NaSnP (P63mc): calculated and measured properties

### Lattice constant a
| source | value | notes |
|---|---|---|
| measured | 3.882 Å | 298 K, powder XRD |
| DFT-PBE | 3.931 Å | calculated |
| r2SCAN+D3(BJ) | 3.88 Å | calculated |
| DFT (LDA) | 3.835 Å | calculated |
| DFT-PBEsol | 3.867 Å | calculated |
| DFT (r2SCAN) | 3.904 Å | calculated |

### Band gap
| source | value | notes |
|---|---|---|
| measured | 0.95 eV | optical gap, from a Tauc plot for an indirect gap, at an unstated temperature, by diffuse reflectance |
| HSE06+D3 | 1.06 eV | calculated |
| DFT (LDA) | 0.49 eV | calculated |
| hybrid DFT (HSE06) | 1.06 eV | calculated |
| r2SCAN+D3(BJ) | 0.84 eV | calculated |
| DFT (r2SCAN) | 0.87 eV | calculated |
| PBE0 | 1.81 eV | calculated |
| DFT-PBE | 0.58 eV | calculated |
| DFT-PBEsol | 0.55 eV | calculated |
| r2SCAN+rVV10 | 0.84 eV | calculated |
| GW (G₀W₀@r2SCAN) | 1.36 eV | calculated |
| GW (G₀W₀@HSE06) | 1.36 eV | calculated |
| HSE06@PBE | 1.13 eV | calculated |
| PBE+SOC | 0.61 eV | calculated |
| GW (G₀W₀@PBE) | 0.97 eV | calculated |

### Lattice constant c
| source | value | notes |
|---|---|---|
| measured | 11.68 Å | 298 K, powder XRD |
| DFT-PBEsol | 11.64 Å | calculated |
| DFT (LDA) | 11.38 Å | calculated |
| DFT (r2SCAN) | 11.62 Å | calculated |
| r2SCAN+D3(BJ) | 11.42 Å | calculated |
| DFT-PBE | 11.75 Å | calculated |